Calculations on Cs4Fe4O7F2 in P321 with DFT-r2SCAN yield an atomic volume of 21 Å^3/atom.

With DFT-PBE, we obtain for hexagonal TaB₂ in P6₃/mmc, No. 194 an atomic volume of 10 Å^3/atom. When TaB2 (P6/mmm) is measured, the volume is 8.81 Å³/atom (diffraction).

Calculations on hexagonal NaPbAs in P6₃mc, No. 186 with DFT-r2SCAN yield an atomic volume of 29 Å^3/atom.

Calculations on Ca3VN3 in Cmcm with DFT-r2SCAN yield an atomic volume of 16 Å^3/atom. Experiment gives it a volume of 16.02 Å³/atom (diffraction).

Calculations on trigonal BaBi₂O₆ in P-31m, No. 162 with rev-vdW-DF2 yield an atomic volume of 18 Å^3/atom.

Calculations on Ba3Hf3O6(BO3)2 in P-62m with DFT-PBE yield an atomic volume of 15 Å^3/atom.

With DFT-r2SCAN, we obtain for MgAuIn in R-3m an atomic volume of 22 Å^3/atom.

Calculations on LiAlSe2 in I-42d with HSEsol yield an atomic volume of 23 Å^3/atom.

Calculations on monoclinic Ba₄MgHgP₄ in Cm, No. 8 with r²SCAN+rVV10 yield an atomic volume of 30 Å^3/atom.

Calculations on Ti2Sb in Cmce with DFT-PBE yield an atomic volume of 19 Å^3/atom.

With optB86b-vdW, we obtain for GeAs4Te7 in P3m1 an atomic volume of 27 Å^3/atom.

With DFT-r2SCAN, we obtain for Cs2NaCoI6 in Fm-3m an atomic volume of 39 Å^3/atom.

Calculations on TaNbC in P3m1 with rev-vdW-DF2 yield an atomic volume of 14 Å^3/atom.

Calculations on orthorhombic LiMn₃O₄ in Immm, No. 71 with DFT-r2SCAN yield an atomic volume of 10 Å^3/atom.

With DFT-PBE, we obtain for La5Os4Cu4Br2 in P-3m1 an atomic volume of 26 Å^3/atom.

With DFT-r2SCAN, we obtain for tetragonal Pd₅Tl₂Bi in P4/mmm, No. 123 an atomic volume of 18 Å^3/atom.

With DFT-r2SCAN, we obtain for monoclinic Li₄GeO₄ in Pc, No. 7 an atomic volume of 8 Å^3/atom. Experiment gives Li4GeO4 (Cmcm) a volume of 9.60 Å³/atom (diffraction).

Calculations on cubic Ni₇Zn in Fm-3m, No. 225 with DFT-r2SCAN yield an atomic volume of 11 Å^3/atom.

With HSE06+D3, we obtain for orthorhombic NOI in Pnma, No. 62 an atomic volume of 26 Å^3/atom.

Calculations on rhombohedral Rb₃KSe₂ in R-3m, No. 166 with DFT-r2SCAN yield an atomic volume of 48 Å^3/atom.

With DFT-r2SCAN, we obtain for monoclinic Ca₄Ni₂CuC₅ in C2/m, No. 12 an atomic volume of 16 Å^3/atom.

Calculations on trigonal TiNbMo in P-3m1, No. 164 with DFT-r2SCAN yield an atomic volume of 17 Å^3/atom.

With DFT-r2SCAN, we obtain for rhombohedral Na₄Hg₃Ge in R-3m, No. 166 an atomic volume of 22 Å^3/atom.

With DFT-HSE06, we obtain for orthorhombic Sr₂SmAlO₅ in Fmmm, No. 69 an atomic volume of 14 Å^3/atom.

With DFT-r2SCAN, we obtain for orthorhombic LuHf₃Rh₂ in Fmm2, No. 42 an atomic volume of 20 Å^3/atom.

With DFT-r2SCAN, we obtain for cubic CeNi₄Hg in F-43m, No. 216 an atomic volume of 14 Å^3/atom.

With DFT-r2SCAN, we obtain for tetragonal HfTiNi₆ in P4/mmm, No. 123 an atomic volume of 12 Å^3/atom.

Calculations on cubic Y₄NiGa₁₂ in Im-3m, No. 229 with DFT-r2SCAN yield an atomic volume of 18 Å^3/atom.

Calculations on tetragonal Sr₂SiP₄ in I-42d, No. 122 with DFT-r2SCAN yield an atomic volume of 24 Å^3/atom.

Calculations on orthorhombic FrSrSb in Pnma, No. 62 with r²SCAN+rVV10 yield an atomic volume of 44 Å^3/atom.

Calculations on stannite Cu₂ZnSnS₄ with DFT-r2SCAN yield an atomic volume of 20 Å^3/atom. In the lab, Cu2ZnSnS4 (I-4) shows a volume of 20.02 Å³/atom (293 K, diffraction).

With DFT-r2SCAN, we obtain for hexagonal SrIn₂P₂ in P6₃/mmc, No. 194 an atomic volume of 26 Å^3/atom. Experimentally, it has a volume of 25.86 Å³/atom (90 K, diffraction).